| compound | symmetry | case | theory | remark | result | experiment |
|---|---|---|---|---|---|---|
| IrMo3Pt2 | P2/m | - | LDA | doubtful: it includes the strain energy of another functional's geometry | E_f -0.37 eV/atom | - |
| In5Ni2Zr | I4/mmm | (100)-oriented surface, film 6.5 angstroms in thickness | LDA | - | density of electronic states g(E) within roughly 0.2 eV on either side of the Fermi level 0.605 states/eV per atom | - |
| FeMg2O4 | I4_1/amd | neutral iron vacancy defect (Vac_Fe), pure-element reservoirs, 28-atom supercell | r2SCAN | - | ΔEf 8.71 eV | - |
| CSnTaZr | P-3m1 | boron atom occupying a carbon lattice site (B_C) (next to 6 Zr), substituted fraction x = 1/8 | HSE06 | doubtful | ΔE_sub 0.77 eV | - |
| Ag2In2Sn | P4/mbm | (101)-oriented surface, film 9.1 angstroms in thickness | HSE06 | - | electron work function 3.98 eV | - |
| Ca2Ge4Ir3Ni | C222 | indium atom occupying a germanium lattice site (In_Ge) (site 1 of 3), substituted fraction x = 1/12 | PBEsol | - | density of electronic states g(E) within roughly 0.4 eV on either side of the Fermi level 0.541 states/eV per atom | - |
| Sc2TiZn3 | P4/mmm | (110)-oriented surface, film 4.6 angstroms in thickness | PBEsol | - | specific surface energy 1.62 J/m² | - |
| InGeTe3 | - | P substituting for Te in a sheet, 16.7% P | TM | doubtful | electron work function 5.34 eV | - |
| N7Nb4Ta3 | P3m1 | - | PBEsol | - | bulk modulus 348 GPa | - |
| FeZn2 | I4_1/amd | (001)-oriented surface, film 21.8 angstroms in thickness | BEEF-vdW | - | magnetic moment per atom 0.70 μB/atom | - |
| AgCuSr6 | P-31c | - | optB88-vdW | - | density of electronic states g(E) within roughly 0.4 eV on either side of the Fermi level 0.861 states/eV per atom | - |
| Co5Ni3Pd4 | Cm | neutral nickel vacancy defect (Vac_Ni) (site 1 of 3), supercell of 36 atoms | r2SCAN | - | density of electronic states g(E) within roughly 0.4 eV on either side of the Fermi level 0.912 states/eV per atom; spin polarization ratio near the Fermi energy -71.47 %; total spin moment ms of the cell 38.79 μB; largest local magnetic moment (spin contribution) 2.139 μB | - |
| MgY2Se3 | - | (001) film, about 9 Å thick (on the ordered crystal's own axes), with Lu for the outermost Y | LDA | - | density of electronic states g(E) within roughly 0.2 eV on either side of the Fermi level 0.587 states/eV per atom | - |
| AgZn2BO4 | I-42m | - | r2SCAN | - | lattice parameter a 4.761 Å; c 7.361 Å; ρ 6.238 g/cc; mean nearest-neighbor separation 1.722 Å; shortest interatomic distance 1.488 Å | - |
| nickel trialuminide | Pnma | (001)-oriented surface, film 12.0 angstroms in thickness | BEEF-vdW | - | electron work function 4.37 eV | - |
| AsGaInN | Pmc2_1 | (110)-oriented surface, film 9.9 angstroms in thickness | r2SCAN | - | electron affinity (EA) 4.46 eV | - |
| AgAl3Co | P3m1 | silicon atom occupying an aluminum lattice site (Si_Al) (9-fold site), substituted fraction x = 1/27 | vdW-DF | - | density of electronic states g(E) within roughly 0.4 eV on either side of the Fermi level 0.288 states/eV per atom | - |
| Ag3Te2 | P-42_1m | - | HSE12 | - | calculated energy band gap 0.00 eV | - |
| magnesium hexafluorotitanate | Fm-3m | calcium atom occupying a magnesium lattice site (Ca_Mg), substituted fraction x = 1/8 | r2SCAN0 | - | calculated largest eigenvalue gap in the neighborhood of the Fermi level 8.039 eV; calculated energy separation between the highest filled and lowest empty states 8.039 eV | - |
| KCNSe | P21/c | (010) surface, 7.5 Å film | r2SCAN | - | ionization potential 5.80 eV | - |
| N2OTaY | Pmc2_1 | (110)-oriented surface, film 9.0 angstroms in thickness | HISS | - | calculated energy band gap 3.27 eV | bulk N2OTaY (alloy, Pnma): band gap = 2.1 eV (diffuse reflectance) |
| HfZr2TiN4 | P4mm | W substituting for Zr (site 1 of 2), 1 in 8 | SevenNet-0 (machine-learned potential) | - | ΔE_sub 3.63 eV | - |
| Co4Hf3In4Ni4Zr | P-43m | - | r2SCAN | - | ρ 10.49 g/cc; mean nearest-neighbor separation 2.707 Å; lattice parameter a 6.269 Å; average distance from Hf to its 8 nearest neighbors 2.710 Å; average distance from Zr to its 8 nearest neighbors 2.730 Å | - |
| MnGeCl4 | C2/m | - | HSE06 | doubtful | CBM effective mass 0.68 m_e | - |